Computed values

VNbO4 (I41md), (110) surface, 4.7 Å film
functional: PBEsol
largest on-site spin moment: 1.289 Bohr magnetons

RbNa (Pm-3m)
functional: PBEsol
V/N: 59 Å^3/atom

Cd2HgSe3 (No. 156), neutral cadmium vacancy defect (site 2 of 2), 24-atom cell
functional: PBEsol
remark: doubtful: the moment doesn't fit the electron count, so bands are partly filled on this k-mesh
total magnetic moment per cell: 0.705 Bohr magnetons
largest on-site spin moment: 0.062 Bohr magnetons

HfSn3O8 (No. 47), vanadium on the tin site (site 2 of 3), 1 in 6
functional: r²SCAN
unit-cell parameter a: 3.182 Å
unit cell dimension b: 6.695 Å
unit-cell parameter c: 6.722 Å
average distance from the impurity site to the 6 nearest atoms: 1.970 Å
change in cell volume per atom: -2.397 %

Li3FeN2 (No. 15), silver on the lithium site (next to 2 Fe, 4 Li and 4 N), 1 in 12
functional: MACE-MPA-0 (machine-learned potential)
substitution energy: 2.7 eV

romarchite (SnO), atomically thin sheet, 4 layers
functional: PBE+D3(BJ)
calculated E_gap: 0.3 eV
expt.: SnO (P4/nmm): optical gap 4.2 eV (nanostructure, 1 layer, electron energy-loss onset)

In3P2Sb (I-4m2)
functional: PBEsol
unit-cell parameter a: 4.318 Å
unit-cell parameter c: 18.20 Å
density: 5.169 g/cc
mean distance to the closest neighbouring atom: 2.610 Å
minimum distance between any two atoms: 2.577 Å

Sn3SiGe4 (No. 215), antimony on the silicon site, 1 in 4
functional: PBE+D3(BJ)
remark: doubtful
electronic density of states near the Fermi level (within about 0.4 eV): 0.133 states/eV per atom

In2Ga3AlAs6 (No. 8), neutral gallium-on-indium antisite defect (site 1 of 2), 36-atom cell
functional: r²SCAN
calculated largest eigenvalue gap in the neighborhood of the Fermi level: 0.659 eV
calculated energy gap between occupied and unoccupied states: 0.659 eV

PdNi3GeSi (No. 11), (010) surface plane, 3.8 Å film
functional: LDA
electronic density of states near the Fermi level (within about 0.2 eV): 1.008 states/eV per atom

transjordanite (Ni2P), (10-10) surface plane, 20.1 Å film
functional: LDA
electronic density of states near the Fermi level (within about 0.2 eV): 0.594 states/eV per atom

La2AgCuSi2 (No. 187), (11-20) surface plane, 6.4 Å film
functional: PBEsol
surface energy γ: 1.4 J/m2